Crystal	Space group	Theory	Result	experiment
lithium orthothiophosphate	#217	r²SCAN+rVV10	CBM effective mass 0.63 m_0	-
Ho(IO3)3	#148	r²SCAN, of the electrons alone, at long wavelengths	birefringence 0.099; refr. index 1.904	-
AlAsO4	Cmmm	DFT-PBE	cell volume per atom 9 Å³/atom	AlAsO4 (P3121): volume = 13.66 Å³/atom (diffraction)
BaCd2Pb2	#139	r²SCAN+rVV10	mass per unit volume 8.34 g/cm^3; energy relative to competing phases 34 meV atom⁻¹; cohesive energy per atom 2.60 eV per atom; N(E_F) 0.52 per eV per atom	-
RbMg2InCl6	#11	HSE06+D3	calculated direct band gap 4.44 eV; mass per unit volume 3.19 g/cm^3; energy relative to competing phases 24 meV atom⁻¹	-
KCaIrH6	F-43m	DFT-r2SCAN	E_form -0.6 eV per atom	-
Li12BaSn	#226	DFT-r2SCAN	calculated electronic band gap 0.0 eV	-
CaAuI	#129	optB86b-vdW	cell volume per atom 28 Å³/atom	-
W3O6(BO3)2	#157	DFT-r2SCAN	magnetization M 0.0 μ_B/atom	-
ordered K0.5Na0.5NbO3	#160	DFT-r2SCAN	cell volume per atom 13 Å³/atom	-
Tm4RhHg3	P4/mmm	PBEsol, Reuss's bound at 300 K	PBEsol-calculated K_Reuss at 300 K 85.5 GPa	-
calcium thorium phosphate	#7	DFT-r2SCAN	mass per unit volume 5.29 g/cm^3; energy relative to competing phases 13 meV atom⁻¹; cohesive energy per atom 6.33 eV per atom	CaTh(PO4)2 (brabantite, monazite type, P21/c): density = 5.26 g/cm³ (X-ray density, unheated natural mineral, X-ray diffraction)
LiLaGeSe4	Ama2	r²SCAN+rVV10	E_form -1.3 eV per atom	-
Sn3SeS2	P21	DFT-HSE06	cell volume per atom 27 Å³/atom	-
Y7Ir2Se2	Imm2	r²SCAN+rVV10	magnetization M 0.0 μ_B/atom	-
calcium hexafluorozirconate	#2	DFT-r2SCAN	electronic dielectric constant 2.45; minimum optical phonon frequency at q = 0 77 cm^-1; wavenumber of the highest vibrational mode at the Brillouin zone center with TO–LO splitting 657 cm^-1; average polar-mode frequency ⟨ω⟩ 165 cm^-1	-